DFT results

Br4Ca2Cl2KNa [Amm2]
functional: PET-OMat-S (machine-learned potential)
bulk modulus B: 17 GPa

InMg2Y3 [P4/mmm]
functional: PET-OMAD-S (machine-learned potential)
Voigt–Reuss–Hill shear modulus: 20.51 GPa
VRH-averaged elastic modulus E: 53.59 GPa
elastic constant C11: 54.67 GPa
elastic constant C12: 43.16 GPa
elastic constant C13: 41.28 GPa
elastic constant C33: 54.90 GPa

MgMoRh2 [Cmmm]
functional: r2SCAN
N(E) within ~0.4 eV of E_F: 0.623 states/eV per atom
Γ-point frequency of the computational cell's topmost phonon branch: 335.3 cm⁻¹

TiFeCoSi [F-43m], +0.75% biaxial strain in the (001) plane
functional: MS-B86bl
calculated band gap: 0.00 eV

PdInSn [F-43m]
functional: MS-B86bl
formation energy per atom: -0.47 eV atom⁻¹

Cs2CaCl4 [I4/mmm]
functional: r2SCAN
lowest zone-center optical phonon frequency (negative if imaginary): 38.89 cm⁻¹

Pd5Si4Ti [P4/mmm]
functional: HSE06
formation energy per atom: -0.45 eV atom⁻¹

AlCu3 [Immm], constrained to the Au3Al lattice
functional: HISS
N(E) within ~0.2 eV of E_F: 0.268 states/eV per atom
average electron speed at the Fermi level: 11.01 10⁵ m/s

BiI2O2Sc [P4mm]
functional: rVV10
volume: 23.4 Å3/atom

CuTa2 [I4/mmm]
functional: N12
N(E) within ~0.2 eV of E_F: 0.704 states/eV per atom
average electron speed at the Fermi level: 5.048 10⁵ m/s

CV2 [R-3m]
functional: r²SCAN+rVV10
formation energy per atom: -0.48 eV atom⁻¹
experiment: CV2 (phase not stated): formation enthalpy = -147.5 kJ/mol (298 K)

Ca2NbO3 [C2/m]
functional: MACE-MPA-0 (machine-learned potential)
elastic constant C44: 91.04 GPa
Γ-point frequency of the computational cell's topmost phonon branch: 479.5 cm⁻¹
Poisson's ratio (Hill): 0.281
isotropic aggregate V_P: 7.346 km s⁻¹
transverse wave speed c_T in a polycrystalline solid: 4.057 km s⁻¹
elastic Debye temperature θ_D: 576.6 K

wurtzite CdSe
functional: AFQMC
cohesive energy: 2.610 eV atom⁻¹
experiment: cohesive energy = 2.46 eV per atom (Born-Haber cycle)

HfN2OTi [I4mm]
functional: HSE06
calculated band gap: 2.15 eV

N2PSnZr4 [P-6m2]
functional: PBEsol
elastic constant C33: 304.1 GPa
elastic constant C44: 122.3 GPa
Poisson's ratio (Hill): 0.261
isotropic aggregate V_P: 6.491 km s⁻¹
transverse wave speed c_T in a polycrystalline solid: 3.692 km s⁻¹
elastic Debye temperature θ_D: 486.3 K

BaGaInPd [R3m]
functional: PET-MAD-S 1.6 (machine-learned potential)
Voigt–Reuss–Hill shear modulus: 21.31 GPa
VRH-averaged elastic modulus E: 56.35 GPa
elastic constant C11: 92.82 GPa
elastic constant C12: 50.18 GPa
elastic constant C13: 34.78 GPa
elastic constant C33: 64.89 GPa

Ge2HfNbSc2 [P-4m2]
functional: HSE06
lowest zone-center optical phonon frequency (negative if imaginary): 126.1 cm⁻¹

SrRh2Zn [R-3m]
functional: SevenNet-l3i5 (machine-learned potential)
Voigt–Reuss–Hill shear modulus: 18.67 GPa
VRH-averaged elastic modulus E: 51.11 GPa
elastic constant C11: 174.3 GPa
elastic constant C12: 107.5 GPa
elastic constant C13: 1.99 GPa
elastic constant C33: 90.42 GPa

ScIn2AlN4 [Cmmm], at 1.5 GPa
functional: PBEsol
lowest zone-center optical phonon frequency (negative if imaginary): 109.1 cm⁻¹

AlCl6Lu [C2]
functional: r²SCAN+D3(BJ)
remark: doubtful
average electron effective mass: 1.17 mₑ

AlBr4Cu [I-4]
functional: PBEsol0
volume: 28.8 Å3/atom
experiment: AlBr4Cu (P-42c): volume = 29.04 Å³/atom (293 K, diffraction)

GeHfMg4O8 [F-43m]
functional: BLYP
calculated band gap: 3.01 eV

AsSeSn [Pnna]
functional: r²SCAN+D3(BJ)
volume: 29.2 Å3/atom

PtRuW2 [Pmmm]
functional: optB88-vdW
volume: 15.3 Å3/atom

Al2In2PSb3 [R3m], (0001)-plane biaxial strain: -3%
functional: LAK
N(E) within ~0.2 eV of E_F: 0.026 states/eV per atom

C4Nb3Ta [I4/mmm]
functional: SCAN
calculated band gap: 0.00 eV

TiMo3 [Immm]
functional: PET-MAD-S 1.6 (machine-learned potential)
remark: without LO-TO splitting
maximum zone-center phonon frequency (no LO-TO splitting): 283 cm⁻¹

HfPdZn4 [P6/mmm]
functional: PBEsol
volume: 14.9 Å3/atom

Zr3TiO8 [P-43m]
functional: r2SCAN
formation energy per atom: -3.63 eV atom⁻¹

BaCoP2Rh [I-4m2]
functional: PBEsol+DMFT
largest long-lived d-shell local moment in the paramagnetic state: 0.296 μ_B
maximum instantaneous local moment of a d shell: 1.431 μ_B
quasiparticle mass renormalization: 1.276

MgSe4Sn3 [Cmmm]
functional: PBEsol
Voigt–Reuss–Hill shear modulus: 28.82 GPa
VRH-averaged elastic modulus E: 74.11 GPa
Poisson's ratio (Hill): 0.286
isotropic aggregate V_P: 4.081 km s⁻¹
transverse wave speed c_T in a polycrystalline solid: 2.235 km s⁻¹
elastic Debye temperature θ_D: 253.5 K

Fe2In3Mn [P4/mmm]
functional: r2SCAN
volume: 17.3 Å3/atom